Computed values

A neutral O interstitial in CsBC7 (Amm2) (36-atom cell, from the pure elements) was studied in PBE+D3(BJ) (remark: doubtful: it includes the strain energy of another functional's geometry), where its formation energy equals 0.31 eV. Within PBE+D3(BJ), monoclinic Sn2S3Te (Pm) is found to have a mean distance from Te to its 3 nearest neighbours of 2.921 Å. Within PBE, Zn substituting for Ni in LaNiBN (P4/nmm) (1 in 8) is found to have a lattice constant a of 3.740 Å, a lattice constant c of 7.582 Å, a mean distance from the doped site to its 4 nearest neighbours of 2.243 Å and a change in volume per atom of 1.226 %. As measured, MnAs (P63/mmc) has an ordered moment of 2.7 μB (powder, for Mn, 293 K, form factor extrapolated to H = 0, neutron diffraction). α-MnAs (P63/mmc) was studied in PBEsol, where its density of states within about 0.4 eV of the Fermi level equals 0.733 states/eV per atom, its spin polarisation near the Fermi level equals -18.28 % and its largest spin moment on one atom equals 2.821 μB. Within LAK, the In_Ge defect (next to 2 Ge and 2 Si) in monoclinic Ge5Si (Cm) (biaxial ε_∥ = +1% on (001), doping level 1/25) (remark: doubtful: it includes the strain energy of another functional's geometry) is found to have a substitution energy of 0.79 eV. The (001) surface of CoCrSi2 (P21) (13.6 Å film) was studied in PBEsol, where its surface energy equals 2.50 J/m2. Within PBE, a 2D sheet of monoclinic InBr3 (C2/m) (1L) is found to have an electron affinity of 4.25 eV. The Au_I⁰ defect in triclinic RbAuIBr2 (P-1) (30-atom supercell, elemental reference states) was studied in PET-MAD-S 1.6 (machine-learned potential) (remark: doubtful), where its formation energy equals 1.42 eV. Within PBE+D3(BJ), a trigonal Zn2SSe(11-20) slab (P3m1) (5.9 Å thin film) is found to have a computed band gap of 2.79 eV. Within LDA, the Mn_V defect in hexagonal Ti3V2Si3 (P63/mcm) (1/8 substitution) is found to have a substitution energy of 0.23 eV. Within PBEsol, a slab cut parallel to the (100) plane of W4Mo (≈13-Å-thick layer, film plane {211} in the underlying cubic frame, outermost W exchanged for Co) is found to have a density of states within about 0.2 eV of the Fermi level of 0.780 states/eV per atom. A slab cut parallel to the (10-10) plane of NiTe (thickness t ≈ 14 Å) was studied in PBEsol, where its work function equals 4.67 eV. tetragonal SrAl4 (I4/mmm) was studied in PBEsol+D3(BJ), where its density of states within about 0.4 eV of the Fermi level equals 0.294 states/eV per atom. Within PBEsol, orthorhombic Ca12Si3GeO4 (Pmm2) is found to have a formation energy of -1.57 eV/atom. a cubic Mn3Ge(111) slab (Pm-3m) (6.2 Å thin film) was studied in PBE (remark: doubtful: it includes the strain energy of another functional's geometry), where its surface energy equals 1.93 J/m2. Within r2SCAN, As substituting for Ge in GeSi7 (R3) (1 in 4) is found to have a substitution energy of 0.13 eV. In experiments on bulk FeTe2 (Pnnm), the band gap is 0.35 eV (electrical transport). Within LDA, a (010) slab of frohbergite (FeTe2) (9.1 Å thin film) (remark: doubtful) is found to have a computed band gap of 0.00 eV. a monoclinic CoCu5(001) slab (P2/m) (6.2 Å thin film) was studied in PBEsol, where its surface energy equals 1.69 J/m2. When Sn (I41/amd) is measured, the mean surface energy is 0.68 J/m² (at the melting point). a beta-Sn(110) slab (10.5 Å thin film) was studied in PET-MAD-S 1.6 (machine-learned potential), where its surface energy equals 0.54 J/m2. Within PBEsol, the v_N⁰ defect (next to 1 Ge and 2 Si) in tetragonal GeSi5N8 (I-4) (periodic cell with 28 atoms) is found to have a computed widest gap near the Fermi level of 1.206 eV and a computed gap between filled and empty levels of 0.156 eV. The (100) surface of Hf3ZrN4 (Imm2) (6.2 Å film) was studied in r2SCAN (remark: doubtful: it includes the strain energy of another functional's geometry), where its surface energy equals 2.71 J/m2. The Br_S defect (site 3 of 4) in trigonal WMoS4 (P-3m1) (1/32 substitution) was studied in PET-MAD-S 1.6+D3(BJ) (machine-learned potential), where its substitution energy equals 1.10 eV. As measured, Al2O3 (amorphous) has an electron affinity of 3 eV. Within PBE, an alpha-Al2O3(0001) slab (R-3c) (8.7 Å thin film) is found to have an electron affinity of 1.84 eV. Within HSE06@PBE, the (010) surface of Ga2Al3P2As3 (Cm) (4.0 Å film) is found to have a computed band gap of 2.62 eV. The v_Sn⁰ defect in trigonal MgSn2Br6 (P-31m) (27-atom supercell, elemental reference states) was studied in PBEsol, where its formation energy equals 1.92 eV. In the lab, bulk SiC (3C, F-43m) shows a smallest direct gap of 6.0 eV (298 K). a β-SiC(110) slab (6.2-Å-thick slab passivated with hydrogen) was studied in HSE06@PBE, where its computed smallest direct gap equals 3.448 eV. an orthorhombic AuCuSn2(010) slab (Imm2) (15.7 Å thin film) was studied in PBE+D3(BJ) (remark: doubtful: it includes the strain energy of another functional's geometry), where its surface energy equals 1.40 J/m2. Ge3C (P-4m2) was studied in GFN1-xTB (tight binding), where its volume equals 18.3 Å³/atom. Within PBE, tetragonal RbKBr2 (P4/mmm) is found to have a lattice constant a of 4.117 Å, a lattice constant c of 8.248 Å, a density of 3.378 g/cm³, a mean distance to the nearest neighbour of 3.550 Å and a mean distance from K to its 8 nearest neighbours of 3.532 Å. The In_Sc⁰ defect in rhombohedral ScAl2InO6 (R3) (40-atom supercell, elemental reference states) was studied in MS2 (remark: doubtful: it includes the strain energy of another functional's geometry), where its formation energy equals 4.98 eV. The (100) surface of MoP2 (C2/m) (14.7 Å film) was studied in PBEsol, where its surface energy equals 1.74 J/m2. a tetragonal WMo(110) slab (P4/mmm) (6.7 Å thin film) was studied in PET-OMAD-S (machine-learned potential), where its surface energy equals 3.31 J/m2.